DFT results

1. zinc-blende BAs, at 12 GPa: DFT (PBEsol) (remark: without LO-TO splitting) highest phonon wavenumber at q = 0 (without LO–TO splitting) 746 cm-1; vs experimental value: BAs (zinc blende, F-43m) at ambient pressure: highest zone-centre phonon 698 cm⁻¹ (single crystal, 294 K, Raman spectroscopy)
2. TaMo5Pt2 (P-4m2): PET-OMat-S (machine-learned potential) bulk modulus 240 GPa
3. SnRbAs (P6_3mc, no. 186), on the lattice of KSnAs: PBE0@PBE (remark: doubtful: the step to a band edge, which was taken from another method's bands, may not hold here) theoretical Eg 1.13 eV
4. RuWGe2 (Fm-3m, no. 225): PET-MAD-S 1.6 (machine-learned potential) longitudinal acoustic velocity (polycrystalline average) 4.802 km/s, isotropic aggregate VS 2.345 km/s, Debye temperature from elastic constants 322.8 K
5. face-centered cubic Pt, -1.5% biaxial strain in the (001) plane: DFT (PBEsol) electrical resistivity at 300 K 7.8 micro-ohm cm; vs experimental value: unstrained Pt (cubic, Fm-3m): resistivity 10.5 μΩ cm (293 K)
6. anti-rutile Ti2N, +3.6% biaxial strain in the (001) plane, other dimensions held: DFT (PBEsol) product of resistivity and electron mean free path along the c direction 8.002 10⁻¹⁶ Ω m², ΔE vs. the undeformed cell 46.59 meV per atom, avg. in-plane stress (+ = tension) 15.65 GPa
7. LaZn (R-3m): r2SCAN meta-GGA average volume per atom 26.4 Å³ per atom; vs experimental value: LaZn (Pm-3m): volume 26.37 Å³/atom (diffraction)
8. HfSiC2 (P3m1, no. 156), +1.6% biaxial strain in the (0001) plane: SevenNet-l3i5+D3(BJ) (machine-learned potential) average volume per atom 13.4 Å³ per atom
9. Ga2BAs2Sb (I-4m2): DFT (PBEsol) min. optical phonon freq. at Γ (imag. as negative) 52.90 cm-1
10. α-GeTe (R3m), -1.6% biaxial strain in the (0001) plane: DFT (PBE) hole conductivity effective mass (directional harmonic mean) 0.226 m_e; vs experimental value: GeTe (R3m): hole mass 0.3 m_e (2e+20 carriers per cm³, density-of-states)
11. Sc2BGe2 (I4/mmm): PET-OMAD-S (machine-learned potential) min. optical phonon freq. at Γ (imag. as negative) -94.44 cm-1
12. cubic spinel Zn2SiO4: RPBE electron band mass 0.29 m_e